ScBiS3 (R3c) was studied in r2SCAN meta-GGA, where its formation energy equals -1.28 eV/atom.
Pt$_{2}$Ni (Immm, No. 71) (spins ferromagnetic) was studied in DFT (PBEsol), where its formation energy equals -0.04 eV/atom.
Zr2BAs (Cmcm) was studied in r²SCAN+SOC, where its formation energy equals -0.89 eV/atom.
InCuO (R$\bar{3}$m, No. 166) was studied in MACE-MPA-0 (machine-learned potential) (remark: doubtful: it relaxed to a cell whose proportions differ from the given one's by over 8%), where its formation energy equals -0.48 eV/atom.
Hf$_{2}$NbSe$_{3}$Te$_{3}$ (P3m1, No. 156) was studied in r²SCAN+rVV10, where its formation energy equals -1.05 eV/atom.
Within r2SCAN meta-GGA, gamma''-NbNi$_{3}$ (I4/mmm, No. 139) is found to have a formation energy of -0.28 eV/atom. As measured, NbNi3 (Pmmn) has a formation enthalpy of -130 kJ/mol (give or take 0.049, by calorimetry).
Within HSE06 hybrid DFT, Sn$_{3}$HfSSe$_{7}$ (Cm, No. 8) (remark: doubtful: it includes the strain energy of another functional's geometry) is found to have a formation energy of -0.66 eV/atom.
La$_{2}$Rh$_{4}$CoAs$_{3}$ (P$\bar{4}$m2, No. 115) was studied in r2SCAN meta-GGA, where its formation energy equals -0.94 eV/atom.
VSiSe (P4/nmm) was studied in RPA@r²SCAN, where its formation energy equals -0.48 eV/atom.
Within MACE-MPA-0 (machine-learned potential), ordered Cd$_{0.625}$Hg$_{0.375}$Se$_{0.75}$Te$_{0.25}$ (R3m, No. 160) is found to have a formation energy of -0.44 eV/atom.
Within mBEEF, CsHP$_{2}$MoO$_{9}$ (P2$_{1}$/c, No. 14) (remark: doubtful: it includes the strain energy of another functional's geometry) is found to have a formation energy of -2.31 eV/atom.
Within PET-MAD-S 1.6+D3(BJ) (machine-learned potential), ordered Zn$_{0.4}$Cd$_{0.6}$S$_{0.2}$Se$_{0.8}$ (Imm2, No. 44) is found to have a formation energy of -0.80 eV/atom.